[r2SCAN+D3(BJ)] H (I4/mmm), at 3 GPa (remark: without LO-TO splitting): highest zone-center phonon = 4414 cm⁻¹; vs lab value: H2 (P63/mmc) at ambient pressure: highest zone-centre phonon 4150 cm⁻¹ (coherent Raman spectroscopy of the Q1(0) vibron)
[DFT-PBEsol] monoclinic HfTiWSi6 (P2) (remark: without LO-TO splitting): highest zone-center phonon = 415 cm⁻¹
[DFT-HSE06] CdLa3O (Pm-3m), +1% uniaxial strain along [110] (remark: without LO-TO splitting): highest zone-center phonon = 338 cm⁻¹
[DFT-r2SCAN] orthorhombic RbAgH2Cl4 (I222), constrained to the RbAgH2Br4 lattice (remark: without LO-TO splitting): highest zone-center phonon = 842 cm⁻¹
[PET-OMAD-S (machine-learned potential)] MgBe2Te3 (Cc) (remark: without LO-TO splitting): highest zone-center phonon = 468 cm⁻¹
[DFT-HSE06] rhombohedral RbFeF6 (R-3m), constrained to the RbRuF6 lattice (remark: without LO-TO splitting): highest zone-center phonon = 683 cm⁻¹
[optB88-vdW] hexagonal SrLiBi (P63/mmc) (remark: without LO-TO splitting): highest zone-center phonon = 359 cm⁻¹
[DFT-PBEsol] hcp Rb (P63/mmc) (remark: without LO-TO splitting): highest zone-center phonon = 50 cm⁻¹
[DFT-PBEsol] orthorhombic V2Pd (Fmmm) (remark: without LO-TO splitting): highest zone-center phonon = 309 cm⁻¹
[DFT-PBEsol] orthorhombic InGa2NAs2 (Imm2), under +2.25% shear between [100] and [001] (remark: without LO-TO splitting): highest zone-center phonon = 434 cm⁻¹
[SevenNet-l3i5 (machine-learned potential)] tetragonal Y2BiO2 (I4/mmm), (100) biaxial strain, ε_∥ = +2.4%, ε_⊥ = 0 (remark: without LO-TO splitting): highest zone-center phonon = 470 cm⁻¹
[DFT-HSE06] In4AlGaN6 (Pm), -1% uniaxial strain along [100] (remark: without LO-TO splitting): highest zone-center phonon = 694 cm⁻¹